Simulation summary

iron palladium nickel nitride FePdNi2N (P4/mmm, #123)
functional: DFT (PBEsol)
volume: 10.7 Å3/atom

potassium sodium yttrium chloride K2NaYCl6 (R-3, #148), (0001) in-plane biaxial strain of -1.5%
functional: SevenNet-0 (machine-learned potential)
volume: 29.8 Å3/atom

SnGe (C2/m), +0.8% biaxial strain in the (001) plane
functional: GFN1-xTB (tight binding)
volume: 28.4 Å3/atom

intermetallic TiAgAl3 (P3m1, #156), at p = 15 GPa
functional: OFR2
volume: 15.8 Å3/atom

LaTaN2O (P3221, #154)
functional: DFT (PBEsol)
volume: 13.1 Å3/atom

platinum palladium silicide PtPdSi2 (P21/m, #11), (010) in-plane biaxial strain of +1.2%
functional: DFT (PBEsol)
volume: 14.9 Å3/atom

AlB6N7 (R3, #146)
functional: GFN1-xTB (tight binding)
volume: 10.1 Å3/atom

manganese iron indium oxide Mn6FeInO2 (Fm-3m, #225), (001) in-plane biaxial strain of -1.2%
functional: DFT (r2SCAN)
volume: 13.6 Å3/atom

intermetallic Mg2Au3Ag4 (C2/m, #12)
functional: SevenNet-0 (machine-learned potential)
volume: 18.0 Å3/atom

sodium tantalum iodide NaTaI6 (C2/m, #12), (010) in-plane biaxial strain of -1%
functional: rev-vdW-DF2
volume: 37.8 Å3/atom

hafnium gallium silicide Hf5Ga2Si3 (R-3m, #166)
functional: MACE-MPA-0 (machine-learned potential)
volume: 19.9 Å3/atom

C4H6Cl10Si4 (P-1, #2)
functional: rVV10
volume: 18.3 Å3/atom
expt.: volume 18.94 Å³/atom (293 K, diffraction)

rhombohedral KNbO3, (10-10) in-plane biaxial strain of +2%
functional: PET-OMat-S (machine-learned potential)
volume: 14.1 Å3/atom
expt.: unstrained KNbO3 (P4mm): volume 12.98 Å³/atom (diffraction)

intermetallic BaSr4Ca4 (I4/mmm, #139)
functional: SevenNet-l3i5 (machine-learned potential)
volume: 49.8 Å3/atom

LaIn2BiSe4 (P2/m), +1.2% biaxial strain in the (010) plane
functional: DFT (r2SCAN)
volume: 31.1 Å3/atom

ordered Mg0.25Zn0.75Se (Cm, #8), ordering with Cm symmetry, 46% of pairs unlike
functional: BLYP+U+D4
volume: 23.9 Å3/atom

Zn4SeTe2S (Cm), -0.8% uniaxial strain along [001]
functional: hybrid DFT (HSE06)
volume: 25.0 Å3/atom

lanthanum indium germanide La3In4Ge2 (C2/m, #12), (001) in-plane biaxial strain of +1.5%
functional: DFT (PBEsol)
volume: 27.3 Å3/atom

Al8P3Sb5 (P3m1)
functional: DFT (PBEsol)
volume: 25.8 Å3/atom

CuInNiSn2 (P3m1)
functional: DFT (PBEsol)
volume: 19.0 Å3/atom

hafnium vanadium oxide HfVO4 (C2/m, #12), (001) in-plane biaxial strain of +0.8%
functional: DFT (PBEsol)
volume: 12.9 Å3/atom

tantalum antimonide Ta5Sb (Cmmm, #65), at p = 0.5 GPa
functional: DFT (PBEsol)
volume: 18.0 Å3/atom

C16H20S2 (P-1, #2), at p = 4 GPa
functional: rVV10
volume: 7.7 Å3/atom

barium ruthenium cobalt oxide Ba2RuCoO6 (Fm-3m, #225)
functional: DFT (PBEsol)
volume: 12.4 Å3/atom